formula	symmetry	experimental value	method	result
rhombohedral thorium(IV) nitride (Th3N4)	R-3m, no. 166	band gap = 1.7 eV	r²SCAN	theoretical bandgap energy 1.79 eV
gamma-CuI	F-43m	zone-centre TO phonon = 133 cm⁻¹ (zincblende, 40 K)	PET-OMat, harmonic, on a structure that the potential relaxed and DFT didn't	TO phonon wavenumber at the Brillouin zone centre 124 1/cm